Calculated properties

InSbSe [#6], two-dimensional structure, 2 layers thick | HISS (remark: doubtful) | ionization energy 5.3 eV
LiFeO3 [#1], V(Fe)^{0} center (site 2 of 2), 30 atoms per supercell | DFT-HSE06 (remark: not the ground state; doubtful) | theoretical widest gap near the Fermi level 1.739 eV | theoretical gap between filled and empty levels 1.739 eV | net spin moment of the cell 10 μB | largest spin moment on one atom 2.460 μB
Cd3Zn2S3Te2 [#119], (100) facet, film 8.4 angstroms in thickness | DFT-HSE06 | mean distance to the nearest neighbour 2.474 Å | distance between the film's outermost nuclei 7.372 Å | shortest distance between two atoms 2.295 Å
Ta7Mo, (100) film, about 9 Å thick ({110} on the underlying cubic axes), with Mn for the outermost Mo | DFT-r2SCAN | work function 4.7 eV
RbInMo2O8 [P-3m1], N substituting for O (1-fold site), 1 in 24 | DFT (LDA) (remark: doubtful: it includes the strain energy of another functional's geometry) | substitution energy 5.1 eV
MgSc4Ir2Cu [#166], V(Sc)^{0} center (next to 1 Cu, 4 Ir, 3 Mg and 6 Sc), 32 atoms per supercell | DFT-r2SCAN | mean outward shift of the defect site's first shell of neighbours -0.247 Å | largest shift of a host atom 1.279 Å
Sc2ZnO4 [Fd-3m], Pb substituting for Sc, 1 in 8 | DFT-HSE06 | theoretical widest gap near the Fermi level 2.349 eV | theoretical gap between filled and empty levels 0.000 eV
fcc iridium, (311) facet, film 10.4 angstroms in thickness | HSE03 | theoretical band gap 0.0 eV; vs expt.: bulk Ir (Fm-3m): band gap = 0 eV (a metal, no gap)
AgCuZn2 [#119], (100) facet, film 7.4 angstroms in thickness | DFT (LDA) | work function 4.6 eV
La3RhAg2In3 [#189] | DFT-PBEsol | bulk modulus 73 GPa
CaLaZn [#107], (110) facet, film 12.7 angstroms in thickness | DFT-PBEsol | theoretical band gap 0.0 eV
TaNbNi [#69], (110) facet, film 4.2 angstroms in thickness | PET-OMat-S (machine-learned potential) | surface energy 2.5 J/m2
Co6Al5CdSi3 [#157], distant pair | MACE-MPA-0 (machine-learned potential) | interaction energy of the pair (negative for attraction) 0.059 eV
chalcopyrite ZnSiSb2, (110) facet, film 12.8 angstroms in thickness | DFT-HSE06 (remark: doubtful: it includes the strain energy of another functional's geometry) | surface energy 0.6 J/m2
Ba2MgH6 [Fm-3m] | r²SCAN+D3(BJ)-ATM | theoretical widest gap near the Fermi level 2.963 eV | theoretical gap between filled and empty levels 2.963 eV
LiCu2TaSe4 [P-42m] | DFT-r2SCAN | volume 25 Å³/atom
La2IrPt3Si4 [P-4m2], Ga substituting for Pt (4-fold site), 1 in 12 | r²SCAN+rVV10 | density of states within about 0.4 eV of the Fermi level 0.438 states/eV per atom
PtNi5Se8 [#119], V(Ni)^{0} center (4-fold site), 28 atoms per supercell | DFT-r2SCAN | density of states within about 0.4 eV of the Fermi level 0.530 states/eV per atom
SnGe [#2], Sb(Sn) center (site 2 of 3), substitution level 1/12 | DFT-HSE06 | density of states within about 0.4 eV of the Fermi level 0.157 states/eV per atom
Cs4RbCuSb2 [#166] | DFT-PBEsol | formation energy -0.3 eV/atom
Ta2Al [#141], V(Ta)^{0} center (next to 4 Al and 8 Ta), 24-atom supercell, Al-rich conditions | DFT-r2SCAN | formation energy 2.5 eV
Ru6Pt [#164] | DFT-HSE06 | density of states within about 0.4 eV of the Fermi level 0.680 states/eV per atom | shear modulus (Hill average) 167.1 GPa | Young's modulus (Hill average) 431.9 GPa | elastic constant C11 596.7 GPa | elastic constant C12 224.0 GPa | elastic constant C13 215.3 GPa
spinel tin nitride | DFT-PBEsol (remark: doubtful) | hole mass (harmonic mean over directions) 0.814 m_e
ZrSnS2Se2 [#8] | rev-vdW-DF2 | volume 25 Å³/atom